compound, symmetry, case, method, remark, result, experimental value
Hf4NbC2N3, I4mm, "neutral C monovacancy (next to 2 Hf and 4 Nb), supercell size: 50 atoms, reference: pure elements", r2SCAN, -, ΔEf 1.0 eV, -
CaMnF6, Fm-3m, "Sb atom occupying a Ca lattice site, 1 in every 4 substituted", PBEsol+SOC, -, cell spin magnetic moment 15.01 μB; max. atomic spin moment ms 3.612 μB; max. abs. orbital moment on a single atom 0.031 μB, -
ThOHCl, R-3m, "neutral Cl vacancy, 32-atom cell", rVV10, -, computed largest gap near EF 3.094 eV; computed electronic gap between occupied and empty levels 0.230 eV, -
CuIn2, I41/acd, "neutral Cu monovacancy, 24-atom simulation cell, In-rich chemical potentials", PBEsol, -, ΔEf 0.3 eV, -
Pd4Au4Ag, -, "(100)-cut slab, thickness ≈ 8 Å, indices referred to the ordered cell, Ni substituted for the outermost Au", PBEsol, -, magnetization M 0.3 μB per atom, -
TiSnPt2Se8, -, "V substituting for Pt (site 1 of 2) in a sheet, 1 in 6", mBEEF, -, cell spin magnetic moment 1 μB; max. atomic spin moment ms 1.476 μB, -
Hg2Tl4SeO, P2/m, -, PBEsol, -, mean atomic volume 27 Å3/atom, -
YZr2Pd9, P4/mmm, "neutral Pd monovacancy (site 2 of 4), 24-atom supercell", r2SCAN, -, density of electronic states g(E) within roughly 0.4 eV on either side of the Fermi level 0.138 states/eV per atom, -
Ni3ZnAl2, P4/mmm, "(1 1 0) slab, 8.1 Å thick film", HISS, -, WF 4.9 eV, -
ordered HfS1.5Se0.5, Pm, "isolated sheet, 3 ML", HSE06+D3, doubtful, electron affinity χ 5.0 eV, -
SrFe2NAs, Cmcm, "P substituting for As, 1 in 6", PBEsol, doubtful, density of electronic states g(E) within roughly 0.4 eV on either side of the Fermi level 0.650 states/eV per atom; cell spin magnetic moment 0.074 μB; max. atomic spin moment ms 1.412 μB, -
TaMnCo2, Fm-3m, -, HISS, -, computed energy gap 0.0 eV, -
LaV2Si2C, P4/mmm, "Ge atom occupying a Si lattice site, 1 in every 8 substituted", PBEsol, -, ΔE_sub 0.1 eV, -
CaZn2GaAl, I-4m2, "Mg atom occupying a Zn lattice site, 1 in every 10 substituted", r2SCAN, -, length of lattice vector a 4.104 Å; c-axis lattice parameter 11.39 Å; average distance from the dopant site to its 5 nearest neighbors 2.689 Å; per-atom volume change ΔV/V0 2.219 %, -
SrPb2Te3, P-3m1, "(11-20) slab, 4.6 Å thick film", r2SCAN, -, computed energy gap 2.4 eV, -
SnSb2Te4, R-3m, "Co atom occupying a Sb lattice site, 1 in every 8 substituted", PBEsol+DMFT, -, long-time d-shell moment in the paramagnet (maximum over sites) 0.448 μB; largest instantaneous d-shell moment m_inst 1.378 μB, -
Lu2ZrO5, Cmcm, "(1 1 0) slab, 7.6 Å thick film", HSE06, -, surface energy 0.9 J/m^2, -
Cr2Ag2SbS6, C2/m, "(010) surface, 16.1 Å film", PBEsol, -, max. atomic spin moment ms 2.513 μB, -
Sc4AsSe4, I4/m, "(1 1 0) slab, 12.0 Å thick film", LDA, -, density of electronic states g(E) within roughly 0.2 eV on either side of the Fermi level 0.324 states/eV per atom, -
ordered Hf0.75Ti0.25SSe, P-3m1, "neutral interstitial O atom, 36-atom supercell", r2SCAN+D3(BJ), -, computed electronic gap between occupied and empty levels 0.000 eV, -
CaMgNi2In4, Amm2, -, HISS, -, density of electronic states g(E) within roughly 0.4 eV on either side of the Fermi level 0.286 states/eV per atom, -
Ta4VCrC4, R-3m, "neutral H interstitial, 40-atom cell", r2SCAN, -, density of electronic states g(E) within roughly 0.4 eV on either side of the Fermi level 0.383 states/eV per atom; spin polarization P close to the Fermi level 16.01 %; cell spin magnetic moment 8.498 μB; max. atomic spin moment ms 2.157 μB, -
CoNi2Si6, C2/m, "(100) surface, 7.6 Å film", r2SCAN, -, WF 5.0 eV, -
La3B2N4, Immm, -, PBEsol, -, mean atomic volume 14 Å3/atom, -
MgLaCu2, -, "(10-10)-cut slab, thickness ≈ 8 Å, Co substituted for the outermost Cu", PBEsol+SOC, -, magnetization M 0.2 μB per atom, -
Hf3Rh2In3, P-62m, "Fe substituting for Rh, 1 in 6", AM05, doubtful: it includes the strain energy of another functional's geometry, ΔE_sub 1.1 eV, -
1T-PtS2, P-3m1, "Fe substituting for Pt, 1 in 9", TM, "doubtful: the moment doesn't fit the electron count, so bands are partly filled on this k-mesh", computed largest gap near EF 0.215 eV; computed electronic gap between occupied and empty levels 0.000 eV, "undoped PtS2 (P-3m1): band gap = 0.7 eV (powder, quoted from Hulliger)"
W2TiSiC4, P3m1, "(11-20) slab, 6.4 Å thick film", HSE06, doubtful: it includes the strain energy of another functional's geometry, surface energy 1.4 J/m^2, -
Cs2NaVO4, P21/m, -, r2SCAN+D3(BJ), doubtful: it includes the strain energy of another functional's geometry, formation energy from the elements -2.4 eV per atom, -
Hf5Te4, I4/m, "S atom occupying a Te lattice site, 1 in every 12 substituted", HSE06, -, density of electronic states g(E) within roughly 0.4 eV on either side of the Fermi level 0.458 states/eV per atom, -
SrNi3Ge2, P63/mmc, "(10-10) slab, 6.9 Å thick film", HSE06, -, WF 4.1 eV, -
ScNi2Sb, P63/mmc, "(10-10) slab, 7.2 Å thick film", LDA, -, computed energy gap 0.0 eV, -